Formula & Symmetry & Case & Method & Remark & Average volume per atom [A^3/atom] & lab value \\
\hline
rhombohedral InSb₃Se₃Te₃ & R3m & - & rev-vdW-DF2 & - & 30.2 & - \\
CrS2 & Fd-3m & started as R-3m & rev-vdW-DF2 & - & 17.2 & - \\
monoclinic InCu₇O₄ & C2/m & +0.75% biaxial strain in the (001) plane & r2SCAN meta-GGA & - & 14.3 & - \\
zinc-blende tantalum monocarbide & - & - & DFT (PBEsol) & - & 13.8 & TaC (Fm-3m): volume = 11.04 Å³/atom (diffraction) \\
RbInSiO4 & P63 & - & DFT (PBE) & - & 18.0 & - \\
CaPd2Si2 & I4/mmm & - & DFT (PBE) & - & 17.7 & - \\
cubic Y₂Pb₂O₇ & Fd-3m & - & r2SCAN meta-GGA & - & 13.9 & - \\
tetragonal NaYBi₆ & P4/mmm & at 3 GPa & DFT (PBEsol) & - & 27.6 & - \\
HfSi5N8 & I-4 & +1.6% uniaxial strain along [001] & GFN1-xTB (tight binding) & - & 11.1 & - \\
orthorhombic S₂MoO₉ & Cmmm & - & PET-OMat-S (machine-learned potential) & - & 11.7 & - \\
monoclinic ordered AlP₀.₂₅Sb₀.₅As₀.₂₅ & Pm & - & PBEsol+D3(BJ) & - & 24.8 & - \\
monoclinic TiPtS₄ & P2/m & at 6 GPa & CHGNet 0.3.0 (machine-learned potential) & - & 17.0 & - \\
hexagonal Hf₃Co₃GeSi₂ & P-6 & - & DFT (PBEsol) & - & 14.3 & - \\
orthorhombic CaCuOTe & Cmcm & - & MACE-MPA-0 (machine-learned potential) & - & 19.0 & - \\
tetragonal Pb₂Zr₂Ni₃O₈ & I4/mmm & - & DFT (PBEsol) & - & 13.8 & - \\
orthorhombic AuAlGe₂O₆ & Pmm2 & at 5 GPa & DFT (PBEsol) & - & 10.6 & - \\
VRuNb2O8 & Immm & +2% biaxial strain in the (001) plane & DFT (PBEsol) & doubtful & 11.2 & - \\
rhombohedral potassium tetraselenoantimonate & R3c & - & DFT (PBE) & - & 34.2 & volume = 31.74 Å³/atom (diffraction) \\
monoclinic ordered Ge₀.₅Sn₀.₅O & P2₁/m & - & rev-vdW-DF2 & - & 16.4 & - \\
monoclinic ordered CsAl₀.₅Ga₀.₅S₂ & C2 & - & rev-vdW-DF2 & - & 30.8 & - \\
rhombohedral KBe₂BO₃F₂ & R-3c & - & DFT (PBEsol) & - & 11.8 & volume = 11.77 Å³/atom (298 K, diffraction) \\
Zr3CN2 & P-3m1 & - & DFT (PBE) & doubtful & 12.5 & - \\
monoclinic ordered Sn₀.₂₅Si₀.₂₅Ge₀.₅ & C2/m & - & GFN1-xTB (tight binding) & - & 25.4 & - \\
monoclinic CoNi₂GeSi₂ & Pm & +3% biaxial strain in the (001) plane & LAK & - & 12.3 & - \\
rhombohedral ordered ZnS₀.₂Se₀.₈ & R3m & -0.5% biaxial strain in the (0001) plane & Stillinger-Weber (force field) & - & 22.1 & - \\
NaNbO3 & Pna21 & +3% biaxial strain in the (001) plane & PET-OMat-S+D3(BJ) (machine-learned potential) & - & 12.5 & unstrained NaNbO3 (Pbcm): volume = 11.89 Å³/atom (diffraction) \\
tetragonal ScLi₂ & I4/mmm & - & PW91 & - & 20.2 & - \\
trigonal In₆PAs₅ & P3m1 & - & DFT (PBEsol) & - & 27.8 & - \\
In3GaTe2Se2 & P3m1 & +2.4% biaxial strain in the (0001) plane & DFT-LDA & - & 31.1 & - \\
WPCl & P-6m2 & - & PBE+D3(BJ) & - & 16.9 & - \\
orthorhombic Pb₃F₅Br & Cmc2₁ & at 4.5 GPa & r2SCAN meta-GGA & - & 17.7 & - \\
monoclinic ordered Hf₀.₅Ti₀.₅O₂ & P2₁/c & - & SevenNet-0 (machine-learned potential) & - & 11.7 & - \\